Calculated properties

Task: estimate the DFT-r2SCAN result for A-type scandium oxide.
Answer: density ρ 4.17 g/cm^3, energy relative to competing phases 127 meV per atom and cohesion energy 7.05 eV/atom
As measured, Sc2O3 (Ia-3) has a cohesive energy of 7.03 eV per atom (with the zero-point motion left in, extrapolated to 0 K, from enthalpies of formation and atomisation). As measured, Sc2O3 (cubic, Ia-3) has a density of 3.841 g/cm³ (theoretical density).

Task: estimate the DFT-HSE06 result for MgBe₂V₂O₈ (P-3) (temperature: 300).
Answer: κL along the highest-κL direction (BTE, HSE06, 300 K) 13.51 W/m·K, orientation-averaged phonon thermal conductivity at 300 K excluding phonon-isotope scattering (BTE with the HSE06 hybrid functional) 12.04 W/m·K, 4ph share of the total scattering rate of heat-carrying phonons at 300 K (HSE06 phonon BTE) 4.8 %, Λ at κ_cum/κL = 0.5 (HSE06 phonon BTE, 300 K) 45.2 nm, aa component of the lattice thermal conductivity tensor at 300 K (phonon Boltzmann equation, DFT-HSE06) 13.51 W/m·K and κ_lat along the b axis at 300 K from the phonon Boltzmann equation in HSE06 13.51 W/m·K

Q: What does PBEsol, with HSE06's band energies give for germanium disulfide (GeS₂) (I-42d) (carriers: electrons)?
A: The share of electron resistivity from LA and TA phonon scattering (nearest 5%) is 0.00 % and the electron density-of-states effective mass (HSE06) is 2.18 m0.

Task: estimate the MPB, on r²SCAN with the gap of HSE06 result for CuAlSi₂P₄ (Pc).
Answer: minimum pitch between two waveguides at 1310 nm 956 nm

Task: estimate the r²SCAN+rVV10 result for ZnIn₅O₈ (F-43m).
Answer: net magnetic moment μ 0.0 μB/atom

Q: What does DFT-HSE06 give for cubic CsVF₃?
A: The ΔEf is -3.1 eV/atom.

Task: estimate the r²SCAN+rVV10 result for Ba₂PdO₃ (Immm).
Answer: K0 101 GPa

Task: estimate the G0W0 with spin-orbit coupling result for NaLaCd₂Te₂S₂ (R-3m).
Answer: computed electronic band gap 2.6 eV

Task: estimate the r²SCAN+U result for MgTaV2O6 (P1).
Answer: density ρ 6.24 g/cm^3 and energy relative to competing phases 21 meV per atom

Q: What does DFT-r2SCAN give for Ti₄N₃ (Pm-3m)?
A: The net magnetic moment μ is 0.2 μB/atom.

Task: estimate the r²SCAN+DMFT at 600 K with J = 1.2 eV, no U on the anions and a fixed double counting, paramagnetic, from the conductivity under 0.5 eV result for ZnMn4Fe3N8 (P-4m2) (j: 1.2, double counting: fixed, bands: r2scan, kelvin: 600, wavelength: 5000).
Answer: plasma energy ħω_p from σ1(ω) below 0.5 eV in dynamical mean-field theory 3.63 eV

Task: estimate the DFT-r2SCAN result for the (10-17) face of KYHf₃CN₄ (P6₃mc) (remark: may be polar).
Answer: E_surf 2.2 J/m2